DFT results

tetragonal DyNbS$_{4}$ [I$\bar{4}$m2] by PBEsol -> volume 23.4 Å³/atom
Au2Se2Te, sheet by CHGNet 0.3.0 (machine-learned potential) (remark: without LO-TO splitting) -> highest zone-center phonon 151 cm-1
alpha-MgCl$_{2}$ [R$\bar{3}$m] by PBE+D2 -> volume 22.8 Å³/atom [measured: volume = 21.88 Å³/atom (diffraction)]
rhombohedral Sb, 8 GPa by PBE -> change in volume -14.34 %
orthorhombic Be$_{2}$ZnBr$_{6}$ [C222] by PBEsol -> electron effective mass 0.41 m_e
hexagonal ordered Nb$_{0.5}$Ta$_{0.5}$P [P$\bar{6}$m2] by PET-OMAD-S (machine-learned potential) -> volume 15.5 Å³/atom
trigonal ordered GaP$_{0.5}$As$_{0.5}$ [P3m1] by LDA -> volume 21.2 Å³/atom
rhombohedral Fe$_{3}$TeO$_{6}$ [R3] by SevenNet-l3i5 (machine-learned potential) -> bulk modulus 88 GPa
rhombohedral AlGaMgO$_{4}$ [R3m], 3 GPa by PBEsol -> change in volume -1.586 %
trigonal ordered CdSe$_{0.5}$Te$_{0.5}$ [P3m1] by r2SCAN+D3(BJ) -> theoretical band gap 0.69 eV
rock-salt SnSe [Fm-3m] by LDA -> volume 25.6 Å³/atom [measured: volume = 27.27 Å³/atom (diffraction)]
Li2BrI [R3m] by B3LYP -> theoretical smallest direct gap 5.487 eV